Calculated properties

Task: estimate the LDA result for monoclinic MoWSi4 [C2/m].
Answer: V/N 13.2 Å3/atom

Task: estimate the PET-OMat-S (machine-learned potential) result for rhombohedral Fe2O3 [R-3c].
Answer: V/N 10.6 Å3/atom
As measured, Fe2O3 (C2/c) has a volume of 10.07 Å³/atom (293 K, diffraction).

Q: What does PET-MAD-S 1.6 (machine-learned potential) give for monoclinic BiSbSeTe2 [Cm]?
A: The V/N is 33.0 Å3/atom.

Q: What does PET-OMAD-S (machine-learned potential) give for tetragonal PbSnSe2 [P4/mmm]?
A: The V/N is 27.4 Å3/atom.

Task: estimate the GGA-PBEsol result for Ru.
Answer: V/N 13.3 Å3/atom
Experiment gives it a volume of 13.55 Å³/atom (diffraction).

Task: estimate the MACE-MPA-0 (machine-learned potential) result for KLiBi2O6 [R32].
Answer: V/N 14.2 Å3/atom

Q: What does GGA-PBE give for CuPt-ordered Ga2PAs [R3m]?
A: The V/N is 22.5 Å3/atom.

Task: estimate the SevenNet-0+D3(BJ) (machine-learned potential) result for monoclinic AlIn2Y2N5 [C2/m].
Answer: V/N 12.4 Å3/atom

Task: estimate the MACE-MPA-0 (machine-learned potential) result for tetragonal InAlN2 [P4/mmm].
Answer: V/N 11.0 Å3/atom

Q: What does PET-MAD-S 1.6+D3(BJ) (machine-learned potential) give for rhombohedral BiSbTe3 [R3m]?
A: The V/N is 33.9 Å3/atom.

Q: What does r2SCAN+rVV10 give for InCu2Sb [P-6m2]?
A: The V/N is 18.4 Å3/atom.

Task: estimate the GGA-PBE result for MgCd3 [Pm-3m].
Answer: V/N 22.1 Å3/atom
Measurements on MgCd3 (P63/mmc) find a volume of 21.22 Å³/atom (diffraction).

Task: estimate the MACE-MPA-0 (machine-learned potential) result for orthorhombic HgAg5ScZr [Amm2].
Answer: V/N 19.3 Å3/atom

Q: What does GGA-PBEsol give for orthorhombic TaAlO4 [Cmmm]?
A: The V/N is 10.4 Å3/atom.
In the lab, TaAlO4 (C2/m) shows a volume of 11.73 Å³/atom (diffraction).

Q: What does PET-OMat-S (machine-learned potential) give for orthorhombic Co4SiV [Pmc2_1]?
A: The V/N is 10.9 Å3/atom.

Task: estimate the PET-OMat-S (machine-learned potential) result for 2H-InAs.
Answer: V/N 29.7 Å3/atom
In the lab, InAs (F-43m) shows a volume of 27.79 Å³/atom (diffraction).